ErInTe2 in R-3m, no. 166 by r2SCAN → modulus of elasticity in shear 21 GPa, Young's modulus E 53 GPa
TiSe5 in Cmcm, (010) surface by r2SCAN+D4 → surface energy σ 0.12 J m-2
AsCuGeSe in Pmn21, no. 31 by HSE06 → calculated E_g 0.35 eV
MgO5Te2 in Pbcn, no. 60 by r2SCAN+rVV10 → net spin moment 0.00 μB/atom
ordered Cd0.2Zn0.8Se in I-4m2, no. 119 by G0W0@r2SCAN → calculated electronic energy gap E_g in the G0W0 approximation 2.43 eV [experiment: Cd0.2Zn0.8Se (alloy, zincblende, F-43m): band gap 2.37 eV (film, 300 K, spectroscopic ellipsometry)]
Al4Pd6Sr in P-6m2, no. 187 by r2SCAN → formation energy E_f of the most favorable swap defect between two different elements 1.32 eV
INa3S(100) surface in Pnma, no. 62 by r2SCAN+rVV10 → surface energy σ 0.39 J m-2
FeGaTeO6 in P-31c by HSE06 → maximum local magnetic moment 4.14 μ_B, saturation magnetization 0.00 T, energy advantage of parallel spin alignment over the best alternative arrangement -17 meV per magnetic atom
TmMoO4 in C2/c, (130) surface by r2SCAN → surface energy σ 1.15 J m-2
AlSiTe3(0001) surface in P-31m, no. 162 by r2SCAN+rVV10 → CBM depth below vacuum (semi-local functional) 4.22 eV, ionization energy (IE) calculated with a semilocal XC functional 5.51 eV
D019 Fe3Sn in P63/mmc by r2SCAN → maximum local magnetic moment 2.78 μ_B, saturation magnetization 1.64 T, modulus of the electron spin polarization P(E_F) 32 %, energy advantage of parallel spin alignment over the best alternative arrangement 49 meV per magnetic atom [experiment: ordered moment 2.27 μB (single crystal, for Fe, 2 K, SQUID saturation magnetisation per Fe), saturation magnetisation 1.48 T (300 K)]
Ga3N5Sr3 in C2/c, no. 15 by r2SCAN → compression modulus 92 GPa
S2SeZr in P21/m, no. 11, start: r²SCAN, carriers: holes by G0W0@r2SCAN → minimum directional hole effective mass (G₀W₀) 0.20 m_e, G0W0 hole effective mass along the heaviest direction 7.16 m_e, DOS mass of holes m_dh from G0W0 quasiparticle bands 1.02 m_e, assured valence-band density of states effective mass in the G0W0 approximation 1.02 m_e, G0W0 Fermi surface complexity factor for holes 2.9, assured hole Fermi-surface complexity factor N_v*K* at the G₀W₀ level 2.9
InS3Y(100) surface in Pnma, no. 62 by r2SCAN → ionization energy 6.34 eV
FeSi-type RuSi in P213, no. 198 by the study of doping limits (r2SCAN, against HSE06's band edges) → n-type dopability limit below the conduction-band minimum (CBM) -0.30 eV, E_F − E_V at the p-type doping limit -1.18 eV, doping limit (lesser of n-type and p-type) -1.18 eV
Cs2Li2S4Zr in C222, no. 21 by DD-r2SCANH with spin-orbit coupling → calculated E_g 5.01 eV
Y2Sc4O9 in P-3c1 by r2SCAN → enthalpy of formation -3.81 eV per atom
Nb2O6Sc(10-1) surface in P21/c, no. 14 by r2SCAN → surface energy σ 0.97 J m-2
Co4PrTh in R3m, no. 160 by r2SCAN → modulus of elasticity in shear 27 GPa, Young's modulus E 74 GPa
Ag2BaSnTe4(010) surface in I222, no. 23, sites: 1 by the study of adsorption in the RPA (on RPBE's orbitals and r2SCAN's structures) → CO adsorption energy (RPA) -0.23 eV
Ac7Rh5 in C2/m, no. 12 by r2SCAN → density 9.45 g/cm3, energy above the lowest-energy combination of other phases 11 meV atom⁻¹, crystal binding energy relative to isolated atoms 4.99 eV per atom, Fermi-level density of states 0.52 per eV per atom
AsSY in Pnma, no. 62 by r2SCAN → enthalpy of formation -1.80 eV per atom
LiAgO in I4/mmm by HSE06 → enthalpy of formation -1.03 eV per atom
beta′-Mg9Si5 by r2SCAN+rVV10 → density 2.21 g/cm3, energy above the lowest-energy combination of other phases 63 meV atom⁻¹, crystal binding energy relative to isolated atoms 3.02 eV per atom